Calculated properties

SOGGA run on ZnCd2BeSe4 (No. 160) finished: V/N = 23.5 A^3/atom
PET-MAD-S 1.6 (machine-learned potential) run on CaSrNCl (No. 187) finished: V/N = 21.1 A^3/atom
PBEsol run on MgS2 (No. 58) finished: V/N = 19.1 A^3/atom
r2SCAN+rVV10 run on L21 AlCo2Mn finished: V/N = 11.2 A^3/atom
HISS+SOC run on ZnIn2MgF6 (No. 225) finished: V/N = 13.9 A^3/atom
PBEsol run on GaScAg2Se2Te2 (No. 5) finished: V/N = 28.0 A^3/atom
PBEsol run on Sr2OTe (No. 129) finished: V/N = 26.3 A^3/atom
SOGGA run on PbMn4Ca2Ge3 (No. 38) finished: V/N = 17.8 A^3/atom
HSE06+D3(BJ) run on 1T-TaSe2, -1% uniaxial strain parallel to [1-100] finished: V/N = 20.1 A^3/atom [measured: unstrained TaSe2 (P63/mmc): volume = 21.58 Å³/atom (diffraction)]
r2SCAN run on Hf2N2Se (P63/mmc) finished: V/N = 14.9 A^3/atom
HSE06 run on ZnRh2Ca2 (No. 71) finished: V/N = 20.2 A^3/atom
MS0 run on GaAl2InAs2Sb2 (No. 6), (010) plane strained biaxially by +1.5% finished: V/N = 28.0 A^3/atom
AM05 run on NbW3Si8 (Pmmm) finished: V/N = 13.6 A^3/atom
HSE06 run on InZn3Mg4 (No. 123) finished: V/N = 19.4 A^3/atom
mBEEF run on RuMoW2 (No. 225) finished: V/N = 14.9 A^3/atom
GFN1-xTB (tight binding) run on SnSi7 (No. 156) finished: V/N = 23.0 A^3/atom
TPSS run on AlGaP2 (No. 115), (001) plane strained biaxially by +0.5% finished: V/N = 20.8 A^3/atom
MS0 run on BaBiO3 (R3) finished: V/N = 18.3 A^3/atom [measured: BaBiO3 (C2/m): volume = 16.42 Å³/atom (diffraction)]
SevenNet-l3i5 (machine-learned potential) run on Ni5Ir (No. 65), (010) plane strained biaxially by -0.75% finished: V/N = 11.3 A^3/atom
r2SCAN run on AgBC4P2N2 (No. 35) finished: V/N = 22.5 A^3/atom
vdW-DF-C09 run on Cd2MgS3 (No. 119), +0.5% uniaxial strain parallel to [001] finished: V/N = 24.0 A^3/atom
r2SCAN run on TiTa2Nb3 (P4/mmm) finished: V/N = 17.9 A^3/atom
HSE06 run on ZnV5 (No. 65) finished: V/N = 13.3 A^3/atom
PBEsol run on SnMnF6 (No. 2) (remark: not the ground state) finished: V/N = 15.3 A^3/atom [measured: SnMnF6 (R-3): volume = 14.93 Å³/atom (diffraction)]